| Compound | Symmetry | Method | Calculated E_g [eV] | measured |
|---|---|---|---|---|
| Janus SnSSe | P3m1, No. 156 | GW (G0W0 from PBE) | 1.4 | SnSSe (alloy, P-3m1): band gap 1.59 eV (nanostructure, diffuse reflectance) |